Task: estimate the PET-MAD-S 1.6+D3(BJ) (machine-learned potential) result for Hf4SSe6Te (Pm).
Answer: mean atomic volume 25.5 A^3/atom

Q: What does DFT (LDA) give for Pb2SSe (R-3m) (remark: doubtful: it includes the strain energy of another functional's geometry)?
A: The energy relative to the ordered Pmm2 structure is -13.16 meV atom⁻¹.

Q: What does DFT-PBE give for CrVO4-type FePO₄ (under biaxial strain of +2% in the (001) plane)?
A: The mean atomic volume is 11.6 A^3/atom.
Experiment gives unstrained FePO4 (P3121) a volume of 13.62 Å³/atom (173 K, diffraction).

Task: estimate the DFT-PBE result for Pb₃C₂Ge (P3m1).
Answer: mean atomic volume 23.9 A^3/atom

Q: What does PET-OMAD-S+D3(BJ) (machine-learned potential) give for Ti₂SrBaO₆ (Amm2) (under biaxial strain of +3% in the (001) plane)?
A: The strain energy Es is 23.31 meV atom⁻¹ and the avg. in-plane stress (+ = tension) is 9.810 GPa.

Q: What does PET-MAD-S 1.6 (machine-learned potential) give for PdYGe (F4̄3m)?
A: The mean atomic volume is 21.8 A^3/atom.

Q: What does DFT (LDA) give for α-Sr3P2O8 (R-3m)?
A: The mean atomic volume is 12.1 A^3/atom.
When Sr3P2O8 (R-3m) is measured, the volume is 12.69 Å³/atom (diffraction).

Task: estimate the DFT-PBEsol result for BiLiCs₂Br₆ (Fm3̄m) (+0.5% [111] uniaxial strain).
Answer: mean electronic dielectric constant ε∞ 3.994, isotropically averaged refractive index n(λ → ∞) 1.998 and optical birefringence (extraordinary minus ordinary) -0.001

Task: estimate the GW (G₀W₀@PBEsol) result for AlGa₂PAs₂ (Imm2).
Answer: theoretical min. direct gap 1.964 eV

Q: What does r²SCAN+D3(BJ) give for Al3B5N8 (P3m1)?
A: The E_f is -0.63 eV atom⁻¹.

Q: What does HSE06@PBE give for CdMgF₄ (Cmmm) (under biaxial strain of +1% in the (001) plane)?
A: The theoretical electronic band gap is 6.28 eV.

Task: estimate the PET-OMat-S (machine-learned potential) result for a free-standing 2D crystal of MoTe₂ (isotropic in-plane strain of +1.2%).
Answer: strain energy Es 3.362 meV atom⁻¹ and average in-plane stress (tensile positive) 1.199 N/m

Task: estimate the HSE06@PBE result for MgNaP (P6₃mc) (under biaxial strain of +2.25% in the (0001) plane).
Answer: theoretical electronic band gap 1.68 eV

Task: estimate the DFT (r2SCAN) result for Al₅Cu₄Ag (C2/m).
Answer: electronic density of states near the Fermi level (within about 0.2 eV) 0.196 states/eV per atom

Task: estimate the r²SCAN+rVV10 result for TlSbO₃ (R3̄).
Answer: hole effective mass (harmonic mean over directions) 0.819 m_e

Task: estimate the PET-OMat-S (machine-learned potential) result for CuAu-I-type Ga₂SbAs (under biaxial strain of -0.8% in the (100) plane).
Answer: lowest Γ-point phonon frequency excluding acoustic modes (imaginary reported as negative) 64.36 cm^-1